First-principles data

* CuPtMo2 [Pmm2]: LAK mean density of states in a window of roughly ±0.2 eV centred on EF 0.507 states/eV per atom, average Fermi velocity 4.345 10⁵ m/s
* Ba3GeO5 [P-43m]: hybrid DFT (HSE06) bulk modulus 76 GPa
* ZnFeY2C [P4/mmm], +1.2% uniaxial strain along [110]: vdW-DF3-opt1 mean density of states in a window of roughly ±0.2 eV centred on EF 0.418 states/eV per atom, strain-induced change in total energy 0.735 meV atom⁻¹, σ (uniaxial, tension positive) 1.305 GPa
* TlFrI2 [R-3m]: optB86b-vdW volume per atom 50.0 Å3/atom
* PtNbTa [Fmmm]: DFT (PBEsol) polycrystalline P-wave velocity 5.000 km/s, polycrystalline shear wave velocity 2.589 km/s, Debye temperature ΘD from the average sound velocity 333.5 K
* AlCdPS [R3m]: DFT (r2SCAN) electron effective mass m* 0.20 m_e
* ZnCd2PbSe4 [Pm], +2.4% biaxial strain in the (001) plane: DFT (PBEsol) volume per atom 28.5 Å3/atom
* ZnSiN2 [R3m]: HSE06+D3(BJ) calculated electronic band gap 2.09 eV
* GaAgGeS4 [I-4]: DFT (r2SCAN) electron effective mass m* 0.30 m_e
* Nb2SnSrO8 [C2/m]: HSE12s lowest zone-center optical phonon frequency (negative if imaginary) 78.38 cm⁻¹
* Ca2NaAsO [P4/mmm]: DFT (r2SCAN) unit-cell parameter a 4.678 Å, cell length c 4.441 Å, theoretical density 3.316 g/cm3, average nearest-neighbor distance ⟨dNN⟩ 2.469 Å
* CuScGe [P-62m]: SevenNet-0 (machine-learned potential) volume per atom 16.4 Å3/atom
* Hf2SrCa2O7 [I4/mmm]: rev-vdW-DF2 hole conductivity effective mass (directional harmonic mean) 1.348 m_e
* AgNa4F4Br [Cm]: PET-MAD-S 1.6 (machine-learned potential) formation enthalpy -2.31 eV per atom
* Al3NiTa2 [P63/mmc], at 10 GPa: EAM (force field) (remark: doubtful: it relaxed to a cell whose proportions differ from the given one's by over 8%) volume per atom 14.8 Å3/atom
* HgAg2GeTe4 [I-4]: MACE-MPA-0 (machine-learned potential) lowest zone-center optical phonon frequency (negative if imaginary) 27.45 cm⁻¹
* TiSnS2Se2 [P3m1]: r2SCAN+rVV10 (remark: doubtful: the gap is so narrow that the bands may be inverted) electron effective mass m* 1.03 m_e
* AgCuTi [P63/mmc]: DFT (r2SCAN) formation enthalpy 0.03 eV per atom
* BiMg4AsN6 [Cm]: DFT (r2SCAN) calculated electronic band gap 1.64 eV
* V3TaN4 [Cmm2]: DFT (PBEsol) Debye temperature ΘD from the average sound velocity 850.3 K
* Co2N [Pnnm]: mBEEF mean density of states in a window of roughly ±0.2 eV centred on EF 0.720 states/eV per atom
* PtCu3 [Pmm2]: MACE-MPA-0 (machine-learned potential) formation enthalpy -0.10 eV per atom; vs expt.: PtCu3 (Pm-3m): formation enthalpy -43.2 kJ/mol
* ZnSiO3 [R3c]: DFT (PBEsol) hole conductivity effective mass (directional harmonic mean) 1.985 m_e, arithmetic mean of the Voigt and Reuss shear moduli 146.0 GPa, Hill Young's modulus EH 366.5 GPa, C11 511.2 GPa, C12 191.7 GPa, C13 123.1 GPa
* BiScSe [I4/mmm]: DFT (r2SCAN) (remark: without LO-TO splitting) top zone-centre optical mode 218 cm⁻¹